Simulation summary

compound, space group, system, experimental value, functional, volume [Å³/atom]
Nb3WO6, R3, -, -, DFT (LDA), 11
trititanium aluminide, Fmmm, -, "Ti3Al (P63/mmc): volume 16.72 Å³/atom (300 K, diffraction)", rev-vdW-DF2, 16
ruthenium, -, "ε_[112̄0] = +3%, uniaxial", unstrained Ru (P63/mmc): volume 13.55 Å³/atom (diffraction), DFT (r2SCAN), 14
BaPtInSn₂, Imm2, +0.8% (001) biaxial strain, -, hybrid DFT (HSE06), 27
SrSnTeO₆, P312, -, -, hybrid DFT (HSE06), 15
Bi₂Se₂Te, Immm, -, Bi2Se2Te (R-3m): volume 29.43 Å³/atom (diffraction), DFT-PBEsol, 33
ZrCu₂Ga, Fm3̄m, "ε_[111] = -2.25%, uniaxial", -, DFT-PBEsol, 14
Cd₃Hg₂S₅, I4̄m2, -, -, DFT (LDA), 24
AlBrI₂, Cm, -, -, HSE06+D3, 41
Ga₂Se₂Te, I4₁md, "ε_[001] = -1%, uniaxial", unstrained Ga2Se2Te (I41md): volume 28.26 Å³/atom (diffraction), PET-OMAD-S (machine-learned potential), 28
rubidium hexachlorozirconate, R3̄, +3.6% (112̄0) biaxial strain, unstrained Rb2ZrCl6 (Fm-3m): volume 29.29 Å³/atom (diffraction), r2SCAN+D3(BJ)-ATM, 30
Ag₂SnPbBr₆, Cm, -, -, DFT (r2SCAN), 37
MoRu₂Al, P4/mmm, -, -, SCAN+rVV10, 14
Al₃P₂As, I4̄m2, -, -, Hartree-Fock, 22
NaLiBe₂Sb₂, P3̄m1, "ε_[112̄0] = +1.2%, uniaxial", -, DFT-PBEsol, 20
La₂Pt₂Hg, Immm, -, -, DFT-PBEsol, 23